Computed values

Calculations on InAl3N2As2 (P3m1) (+1% biaxial strain in the (11-20) plane, other dimensions held) with HSE yield a calculated energy band gap of 0.00 eV.

With r²SCAN, we obtain for LaBiRuAlO6 (R3) (at 12 GPa) a calculated energy band gap of 0.00 eV.

Calculations on InBiO₄ (Cmmm) (under biaxial strain of +0.75% in the (001) plane) with HSE yield a calculated energy band gap of 0.93 eV.

Calculations on rock salt cadmium(II) sulfide (+0.5% axial strain in the [111] direction) with PBEsol+D3(BJ) (remark: doubtful: the gap is so narrow that the bands may be crossed or inverted) yield a calculated energy band gap of 0.07 eV. Experiment gives unstrained CdS (greenockite, P63mc) a band gap of 2.4 eV.

Calculations on Cu₂HgGeTe₃Se (Cm) with GGA-PBEsol yield a calculated energy band gap of 0.00 eV.

With HSE, we obtain for ZnSiN2 (I-42d) (at 15 GPa) a calculated energy band gap of 4.63 eV.

With HSE, we obtain for beta-mercuric sulfide a calculated energy band gap of 0.41 eV. Measurements on HgS (F-43m) find an optical gap of 0.54 eV (film, absorption edge from transmission and reflection).

With AM05, we obtain for Sn₂Pb₂CGe₃ (Pmm2) a calculated energy band gap of 0.00 eV.

With r²SCAN, we obtain for RhPdCuAl (F-43m) (under biaxial strain of +3% in the (111) plane) a calculated energy band gap of 0.00 eV.

With HSE, we obtain for Cs₂K₂AuCl₃ (P4/mmm) a calculated energy band gap of 3.85 eV.

With r2SCAN+D3(BJ), we obtain for SNF (P-421c) (at 1 GPa) a calculated energy band gap of 3.71 eV.

With PBEsol0, we obtain for disodium tellurate (I4/mmm) a calculated energy band gap of 3.77 eV.